{"compound": "MoSi3O8", "space_group": "P-4m2", "system": "at 12 GPa", "method": "rSCAN", "magnetic moment [μB per atom]": 0.04}
{"compound": "AlCuRu₂", "space_group": "Pmn2₁", "system": "+4.5% biaxial strain parallel to (001), zero out-of-plane strain", "method": "PBEsol", "average distance from each atom to its closest neighbor [Å]": 2.632, "shortest Cu–neighbor distance in the first coordination shell [Å]": 2.628, "largest Cu–ligand distance in the first coordination shell [Å]": 2.819}
{"compound": "Rh2O3(III)-type In₂O₃", "system": "+3% isotropic strain within the (001) plane", "method": "PBE", "electron effective mass m* [m_e]": 0.12, "expt.": "unstrained In2O3 (Ia-3): electron mass 0.3 m_e (crystalline)"}
{"compound": "ScLiCs₂Cl₆", "space_group": "R3̄m", "system": "+1.2% isotropic strain within the (101̄0) plane", "method": "PBEsol", "lattice constant a [Å]": 7.189, "lattice constant c [Å]": 35.99, "density ρ [g/cm3]": 3.249, "average distance from each atom to its closest neighbor [Å]": 2.704, "shortest Sc–neighbor distance in the first coordination shell [Å]": 2.470, "largest Sc–ligand distance in the first coordination shell [Å]": 2.482, "expt.": "unstrained ScLiCs2Cl6 (R-3m): a = 7.296, c = 35.989 Å (diffraction)"}
{"compound": "β-P₄S₅", "system": "under uniaxial strain of +1.5% in the [001] direction", "method": "rev-vdW-DF2", "energy relative to the unstrained structure [meV atom⁻¹]": 0.257, "longitudinal stress in uniaxial tension (+) or compression (−) [GPa]": 0.292}
{"compound": "cubic GeTe", "space_group": "Fm3̄m", "method": "HSEsol", "calculated direct gap Eg,dir [eV]": 0.332}
{"compound": "CrSi₂", "space_group": "Fm3̄m", "method": "PBE", "magnetic moment [μB per atom]": 0.94}
{"compound": "AlInO₃", "space_group": "C2/m", "method": "PBE", "volume [A^3/atom]": 12.2}
{"compound": "Cu₂NiIr₂Ru₃", "space_group": "C222", "method": "revPBE", "remark": "doubtful: it includes the strain energy of another functional's geometry", "formation energy [eV atom⁻¹]": 0.19}
{"compound": "Nb₄CP₃", "space_group": "Pmmm", "method": "SevenNet-0 (machine-learned potential)", "formation energy [eV atom⁻¹]": -0.77}
{"compound": "SnTiBa₂O₆", "space_group": "Fm3̄m", "method": "LDA", "G_VRH [GPa]": 114.2, "Hill Young's modulus EH [GPa]": 282.3, "elastic stiffness coefficient c11 [GPa]": 325.8, "elastic stiffness coefficient c12 [GPa]": 104.2, "elastic stiffness coefficient c44 [GPa]": 116.5}
{"compound": "Sn₂AgAuLi₂", "space_group": "P6̄m2", "system": "+2% isotropic strain within the (0001) plane", "method": "rSCAN", "electronic DOS in a window of about ±0.2 eV centered on the Fermi energy [states/eV per atom]": 0.254}